DFT results

monoclinic CaAs₂ (P2₁/m); SevenNet-l3i5 (machine-learned potential); average volume per atom: 23.6 Å³ per atom
rhombohedral BaTiO3 (R3m), at 15 GPa; AM05; average volume per atom: 11.8 Å³ per atom; vs measured: BaTiO3 (R3m) at ambient pressure: volume = 12.83 Å³/atom (diffraction)
CsBrF2 (Pnnm), at 4 GPa; r²SCAN+D4; average volume per atom: 21.6 Å³ per atom
Pt5Ga (C2/m); DFT-HSE06; average volume per atom: 15.0 Å³ per atom
tetragonal BeCu₂PbTe₄ (I4̄); PET-OMat-S (machine-learned potential); average volume per atom: 28.3 Å³ per atom
tetragonal CoPt₄ (I4/mmm); MACE-MPA-0 (machine-learned potential); average volume per atom: 14.9 Å³ per atom
orthorhombic Mg₃CdIn₂Bi₂ (Fmmm); DFT-r2SCAN; average volume per atom: 25.2 Å³ per atom
ZrHf2Mo (P4/mmm); DFT-r2SCAN; average volume per atom: 20.6 Å³ per atom
hexagonal AgCN (P6mm); SevenNet-l3i5+D3(BJ) (machine-learned potential); average volume per atom: 17.4 Å³ per atom
SnSiSe4 (I-4); DFT-PBEsol; average volume per atom: 28.1 Å³ per atom
trigonal Ca₂MgO₃ (P3̄m1); ωB97X; average volume per atom: 12.5 Å³ per atom
rhombohedral Cd₃Mg₂S₄Se (R3m); SG4; average volume per atom: 24.5 Å³ per atom